Computed values

Formula	Space group	System	Functional	Calculated band gap [eV]	experiment
yttrium scandium aluminum oxide Y2ScAlO6	Cmc2_1	-	HSE06	6.2	-
lithium magnesium vanadium oxide LiMg3V3O7	R3	-	r²SCAN	0.5	-
yttrium bismuth antimonide Y2BiSb	P4/mmm	-	r²SCAN	0.0	-
KNa3Pb4Te2Se4	R-3m	-	r2SCAN+rVV10	1.3	-
Sr6As7N	P1	-	r2SCAN+rVV10	0.8	-
VO2F·H2O	Pc	-	HSE06	3.7	-
CsRbBa3IrTa3O13	Cmcm	-	HSE06	1.2	-
zinc blende strontium sulfide	-	-	r2SCANh	4.0	SrS (Fm-3m): band gap = 4.32 eV (an indirect gap, at an unstated temperature)
Y7Cu16Sc8BTe32	Cm	-	HSEsol	0.6	-
Y7Bi3O10Cl10	Pm	start: r²SCAN	GW (G0W0 from r2SCAN)	5.7	-
magnesium titanium oxide Mg13Ti3O14	Pm-3m	-	DD-RSH-CAM	2.3	-
layered lithium niobite	-	-	r²SCAN	1.9	-